Computed values

Compound, Space group, Case, Functional, Remark, Result, experiment
Re5Ni, P4/mmm, -, r2SCAN meta-GGA, -, electronic DOS in a window of about ±0.2 eV centered on the Fermi energy 0.962 states/eV per atom, -
Ag2CdZn3Ga2S8, P1, at 2 GPa, HSE06 hybrid DFT, -, a-axis length 6.386 Å; b-axis length 6.649 Å; lattice constant c 7.881 Å; ρ_calc 4.566 g/cc; avg. NN distance rNN 2.324 Å; smallest first-neighbour distance of silver 2.503 Å, -
MgZnO2, R3m, -, DFT-LDA, -, E_form -2.34 eV/atom, -
YNi₂Ge₂, P4/nmm, -, r2SCAN meta-GGA, -, atomic volume 15.7 Å^3/atom, -
AuAg₂Te₂, C2/m, -2.4% biaxial strain in the (010) plane, mBEEF, -, R at 589 nm 57.94 %; index of refraction n for 589 nm light 2.912; extinction coefficient k at 589 nm 3.520; index of refraction n for 193 nm light 1.225; extinction coefficient k at 193 nm 1.826, -
ordered CoS₀.₂₅Te₀.₇₅, P4mm, -, vdW-DF-cx, doubtful: it includes the strain energy of another functional's geometry, E_form -0.08 eV/atom, -
ordered Pt₅Al₀.₅Ga₀.₅As, I4/mmm, -, r2SCAN meta-GGA, -, ρ_calc 16.61 g/cc; avg. NN distance rNN 2.600 Å; a-axis length 5.590 Å; lattice constant c 14.06 Å; mean radius of the first coordination shell around the platinum site 2.770 Å, -
Mo₃ReS₆Te₂, Imm2, -0.75% biaxial strain in the (010) plane, rev-vdW-DF2, -, atomic volume 19.3 Å^3/atom, -
Y₂ScAlO₆, R3̄, -, DFT-LDA, -, electron effective mass m* 0.85 mₑ, -
Cs₂CuMnI₅Cl, Fmm2, spins 120° spiral, DFT-LDA, -, net magnetization 0.00 Bohr magnetons per atom, -
Ag₂Te₂S, C2/m, -3% uniaxial strain along [010], DFT (PBEsol), -, "electronic DOS in a window of about ±0.2 eV centered on the Fermi energy 0.409 states/eV per atom; E_strain 1.109 meV per atom; σ (uniaxial, tension positive) -0.601 GPa", -
AuIn₃Bi₃, I4mm, -, vdW-DF2, doubtful, electronic DOS in a window of about ±0.2 eV centered on the Fermi energy 0.473 states/eV per atom, -
TaZnAl₂, P4/mmm, -, HSE06 hybrid DFT, -, bulk modulus B0 136 GPa, -
YScCu₂O₂Se₂, P4mm, -, DFT (PBEsol), -, harmonic mean of the directional hole effective masses 0.512 mₑ, -
Cm3CdO4, R-3m, -, LDA (VWN), doubtful, electronic DOS in a window of about ±0.4 eV centered on the Fermi energy 0.646 states/eV per atom, -
C14H4I6N4, P-1, -, r²SCAN+D3(BJ)-ATM+SOC, -, atomic volume 18.9 Å^3/atom, -
ScBiO₃, C2/m, -, HSE06 hybrid DFT, -, a-axis length 11.08 Å; b-axis length 3.968 Å; lattice constant c 6.570 Å; ρ_calc 6.995 g/cc; avg. NN distance rNN 2.096 Å; conventional unit cell angle β 96.97 degrees, -
ScBiO₄, Cmmm, at 6 GPa, BLYP, -, atomic volume 13.6 Å^3/atom, -
SrCaO4, C2/m, -, TASK, doubtful, electron effective mass m* 0.81 mₑ, -
V₅Ta₃, P4/mmm, -, TPSS, doubtful: it includes the strain energy of another functional's geometry, E_form 0.02 eV/atom, -
YTaN2O, P4mm, on the lattice of LaTaN2O, DFT-LDA, -, calculated minimum direct energy gap 0.927 eV, "unstrained YTaN2O (alloy, Pnma): band gap 2.1 eV (diffuse reflectance)"
Fe₃Ni, Cmmm, -, DFT-LDA, -, orbital moment of the most magnetic element 0.049 Bohr magnetons, -
SrMoPO₂, P4/mmm, at 4 GPa, revTPSS, -, electronic DOS in a window of about ±0.2 eV centered on the Fermi energy 0.315 states/eV per atom, -
Ba₃SiI₂, Immm, -, DFT (PBEsol), -, calculated band-gap energy 0.00 eV, -